According to r2SCAN meta-GGA, the (112̄1) surface plane of hexagonal TaSc₂B₆ (space group P6/mmm) has a surface energy of 2.87 J/m2. At the r2SCAN meta-GGA level, orthorhombic Pt₁₀CsAs₃ (space group Amm2) shows a resistivity at 300 K of a square wire 8 nm wide in r2SCAN of 45.8 μΩ cm. At the r2SCAN+rVV10 level, the (0001) surface of Ba3P (space group P-31m) shows a surface energy of 0.34 J/m2. At the r2SCAN+rVV10 with independent particles and HSE06's gap, where absorption reaches 1 per μm level, Cd2AsI (space group P3m1) shows a photon energy at which absorption reaches 1 per μm of 0.55 eV. At the r2SCAN meta-GGA level, YCu2Zn (space group P63/mmc) shows a magnetic moment of 0.00 μB/atom. According to isotropic Eliashberg theory in PBEsol, rhombohedral Be₆Cu₇ (space group R3̄m) has a superconducting temperature by isotropic Eliashberg theory of 0.5 K. At the DFT (PBEsol) level, orthorhombic W₄B₃ (space group Imm2) shows a bulk modulus of 346 GPa. At the strained cells' stresses (r2SCAN+rVV10) level, rhombohedral CaTl₂Te₂ (space group R3̄m) (temperature: 600, bands: hse06, carriers: holes, doping: 19) shows a longitudinal modulus, as AMSET was given it of 48 GPa. At the Boltzmann equation in PET-MAD, on a structure that the potential relaxed and DFT didn't level, tetragonal ordered Cd₀.₅Zn₀.₅Se (space group P4̄m2) (temperature: 300) shows a mean lattice thermal conductivity at 300 K by the Boltzmann equation in a learned potential of 7.69 W/(m K), a lattice thermal conductivity in its best direction at 300 K by the Boltzmann equation in a learned potential of 8.05 W/(m K), a lattice thermal conductivity in its worst direction at 300 K by the Boltzmann equation in a learned potential of 6.99 W/(m K), a ratio of the best direction's lattice thermal conductivity to the worst's at 300 K by the Boltzmann equation in a learned potential of 1.15, a mean lattice thermal conductivity with one isotope of each element at 300 K by the Boltzmann equation in a learned potential of 7.87 W/(m K) and a mean width of the phonons, as a share of their frequency, at 300 K by the Boltzmann equation in a learned potential of 1.72 %. At the r2SCAN+rVV10 level, the (101̄3) surface plane of hexagonal Hf₃NiSe₆ (space group P6₃cm) (spin-restricted) (remark: may be polar) shows a surface energy of 0.72 J/m2. At the r2SCAN, from the optical spectrum level, monoclinic Sc₃Lu₂O₇ (space group C2/m) shows a plasma energy of the free electrons of 2.47 eV. At the HSE06 hybrid DFT level, NF3 (space group P213) shows a calculated band gap of 8.89 eV. According to r2SCAN's bands fitted to HSE06's (with spin-orbit coupling), orthorhombic AgInS₂ (silver indium sulfide) (space group Pna2₁) (temperature: 600, bands: hse06, doping: 19) has a band gap of the bands used, in HSE06 with spin-orbit coupling, negative for an overlap of 1.62 eV. At the G0W0 from r2SCAN, with spin-orbit coupling where it matters, averaged at 300 K, over all directions level, hexagonal SiC (silicon carbide) (space group P6₃) (start: r²SCAN, carriers: holes) shows a mean hole mass by G0W0 of 0.65 mₑ. When SiC (6H, P63mc) is measured, the hole mass is 1 m_e (p-type, Hall measurements). According to r2SCAN+rVV10, monoclinic ZrLu₂S₅ (space group C2/m) has a density of 5.20 g/cm³, an energy above competing phases of 29 meV/atom and a cohesive energy of 5.92 eV/atom. According to r2SCAN meta-GGA, the (001) surface plane of tetragonal AlMoP (space group P4/nmm) has a work function of 5.10 eV. According to r2SCAN+U, tetragonal TiZnLi₂O₄ (space group I4̄2m) (temperature: 300) has a lattice thermal conductivity along c at 300 K by the Boltzmann equation in r2SCAN+U of 12.83 W/(m K) and a rise in the lattice thermal conductivity in r2SCAN+U at 300 K with one isotope of each element of 6.2 %. According to r2SCAN+D4, ZrNb2 (space group Fd-3m) has a formation energy of 0.06 eV/atom. According to r2SCAN meta-GGA, trigonal TiGa₂SrN₄ (space group P3₁21) has an electronic permittivity of 6.25, a lowest optical vibration at Γ of 87 cm⁻¹, a highest vibration at Γ, with the longitudinal shift of 794 cm⁻¹ and a mean frequency of the polar vibrations of 343 cm⁻¹. According to r2SCAN meta-GGA, orthorhombic TiB₄ (space group Immm) has a volume of 8.6 Å³/atom. According to Ziman's formula (on r2SCAN's electron-phonon coupling, with PBEsol's spin-orbit correction), rhombohedral ReB₂ (rhenium diboride) (space group R3̄m) (spin-orbit: if heavy) has a rise of the phonon-limited resistivity with temperature at 300 K in r2SCAN, with any correction for spin-orbit coupling of 0.393 % per K. According to r2SCAN meta-GGA, monoclinic TaTi₂Sc₇N₁₀ (space group P2/m) has a volume of 10.8 Å³/atom. At the r2SCAN+rVV10 level, tetragonal BeMg₄Se₅ (space group I4̄) shows a formation energy of -1.32 eV/atom. At the r2SCAN meta-GGA level, tetragonal Zn₈Mg₁₉N₁₈ (space group I4/mmm) shows a density of 2.86 g/cm³, an energy above competing phases of 24 meV/atom and a cohesive energy of 3.58 eV/atom. At the HSE06 hybrid DFT level, zircon gadolinium vanadate shows a birefringence at 193 nm on HSE06's bands of 0.200 and a refractive index at 193 nm on HSE06's bands of 2.33. At the r2SCAN+U level, the (311̄) surface plane of monoclinic Ni₃Mg₂O₈ (space group C2/m) (spin-restricted) (remark: may be polar) shows a surface energy of 1.56 J/m2. According to r2SCAN+rVV10, monoclinic Ga₄AuAg₃Te₈ (space group Pc) has a volume of 30.0 Å³/atom. At the r2SCAN meta-GGA level, YAuGa6 (space group P4/mmm) shows a formation energy of -0.34 eV/atom. At the HSE06+D3 level, Ga2S (space group P-3m1) shows a volume of 17.7 Å³/atom. At the r2SCAN meta-GGA level, the (201) surface plane of monoclinic SnPt₂O₆ (space group C2/m) shows a surface energy of 0.88 J/m2. According to HSE06 hybrid DFT, MnO (space group I-4m2) has a calculated least direct gap of 1.93 eV. According to r2SCAN meta-GGA, hexagonal Zn₂MgO₃ (space group P6₃mc) has a calculated least direct gap of 1.88 eV. In the lab, Zn2MgO3 (alloy, P63mc) shows a band gap of 3.99 eV (film, optical transmission).